DFT results

* V2N3 (P-3m1), molybdenum-on-vanadium substitution (Mo_{V}), 1 in 14: LDA density of states within about 0.4 eV of the Fermi energy 0.460 states/eV per atom
* ordered W0.5Mo0.5N (Pmc2_1), antimony-on-molybdenum substitution (Sb_{Mo}), 1 in 8: PBEsol density of states within about 0.4 eV of the Fermi energy 0.386 states/eV per atom
* MoGeSi (I4mm): rSCAN density of states within about 0.4 eV of the Fermi energy 0.153 states/eV per atom
* HfGe (P-3m1), arsenic-on-germanium substitution (As_{Ge}), 25% As: PBE density of states within about 0.4 eV of the Fermi energy 0.717 states/eV per atom
* TiZrHfN3 (Imm2): PBEsol density of states within about 0.4 eV of the Fermi energy 0.386 states/eV per atom
* TiNi2In (Fm-3m), Hf substituting for Ti, 12.5% Hf: LDA density of states within about 0.4 eV of the Fermi energy 0.785 states/eV per atom
* PdCdLi2 (Fm-3m): PBEsol density of states within about 0.4 eV of the Fermi energy 0.266 states/eV per atom
* AlCuNb2 (Pmmm), under +1% of biaxial strain in the (001) plane ({100} on the underlying tetragonal axes): optB88-vdW density of states within about 0.4 eV of the Fermi energy 0.664 states/eV per atom
* L21 SnCo2Ti: SCAN density of states within about 0.4 eV of the Fermi energy 0.213 states/eV per atom, spin polarization P close to the Fermi level 84.54 %, largest atomic spin magnetic moment 1.216 μ_B; vs observed: ordered moment 1.03 μB (for Co, Moment per Co)
* HfZrGe2S2 (P4mm): TPSS (remark: doubtful) density of states within about 0.4 eV of the Fermi energy 0.196 states/eV per atom
* Pd5CdAs (P4/mmm): LAK density of states within about 0.4 eV of the Fermi energy 0.354 states/eV per atom
* Bi3Al2Ga2As (Fmm2): PBE (remark: doubtful) density of states within about 0.4 eV of the Fermi energy 0.050 states/eV per atom
* rhombohedral Sb (R-3m), Te substituting for Sb, 1 in 32: LDA density of states within about 0.4 eV of the Fermi energy 0.239 states/eV per atom
* gold (Fm-3m): PBE density of states within about 0.4 eV of the Fermi energy 0.326 states/eV per atom, ħω_p (directional average) 8.691 eV, directionally averaged resistivity–mean free path product 8.764 10⁻¹⁶ Ω m²; vs observed: plasma energy 9.03 eV
* TaTiC (Imma), scandium-on-tantalum substitution (Sc_{Ta}), 25% Sc: PBE+SOC density of states within about 0.4 eV of the Fermi energy 0.574 states/eV per atom
* AlTi2C MAX phase, neutral titanium-on-aluminum antisite defect (Ti_{Al}), 32-atom cell: PBEsol density of states within about 0.4 eV of the Fermi energy 0.535 states/eV per atom
* Ni3Tc (Pm-3m): r2SCAN density of states within about 0.4 eV of the Fermi energy 0.851 states/eV per atom, spin polarization P close to the Fermi level 1.27 %, largest atomic spin magnetic moment 1.809 μ_B
* Y2CH2 (P-3m1): r2SCAN density of states within about 0.4 eV of the Fermi energy 0.093 states/eV per atom
* TiCoSi (P-62m), Ru substituting for Co, 16.7% Ru: PBEsol density of states within about 0.4 eV of the Fermi energy 0.677 states/eV per atom, spin polarization P close to the Fermi level 0.58 %, largest atomic spin magnetic moment 0.102 μ_B
* cubic Laves phase Zn2Hf, tantalum-on-hafnium substitution (Ta_{Hf}), 25% Ta: PBE (remark: doubtful) density of states within about 0.4 eV of the Fermi energy 0.829 states/eV per atom
* Ti2ZrHfN4 (Cmmm): LDA density of states within about 0.4 eV of the Fermi energy 0.423 states/eV per atom
* TaHfCN (R3m): r2SCAN density of states within about 0.4 eV of the Fermi energy 0.275 states/eV per atom
* Cd3S2Se (P-3m1), bismuth-on-sulfur substitution (Bi_{S}), 12.5% Bi: PBEsol density of states within about 0.4 eV of the Fermi energy 0.237 states/eV per atom
* NiLaBN (P4/nmm), neutral boron-on-nickel antisite defect (B_{Ni}), 32-atom cell: r2SCAN density of states within about 0.4 eV of the Fermi energy 0.340 states/eV per atom
* InGa2SbAs2 (P3m1): PBEsol (remark: doubtful) density of states within about 0.4 eV of the Fermi energy 0.046 states/eV per atom
* MnCdSSe (R3m), neutral selenium-site vacancy (V_{Se}), 32-atom cell: r2SCAN density of states within about 0.4 eV of the Fermi energy 0.041 states/eV per atom, net spin magnetisation per cell 0.000 μ_B, largest atomic spin magnetic moment 4.333 μ_B
* VNb2Si6 (C222), neutral niobium-site vacancy (v_{Nb}), 36-atom cell: PBEsol density of states within about 0.4 eV of the Fermi energy 0.357 states/eV per atom
* Mg4BaSi3 (P4/mmm), neutral barium-site vacancy (V_{Ba}), 32-atom cell: PBEsol density of states within about 0.4 eV of the Fermi energy 0.232 states/eV per atom
* B2 RhAl (Pm-3m), copper-on-aluminum substitution (Cu_{Al}), 1 in 16: AM05 density of states within about 0.4 eV of the Fermi energy 0.232 states/eV per atom
* NbTaC (P3m1), scandium-on-niobium substitution (Sc_{Nb}) (site 1 of 3), 16.7% Sc: PW91 density of states within about 0.4 eV of the Fermi energy 0.469 states/eV per atom
* WMo3N4 (Fmm2), C substituting for N (next to 5 Mo and 1 W), 1 in 12: PBEsol density of states within about 0.4 eV of the Fermi energy 0.500 states/eV per atom
* Ta3WV2C6 (P-6): PBEsol density of states within about 0.4 eV of the Fermi energy 0.498 states/eV per atom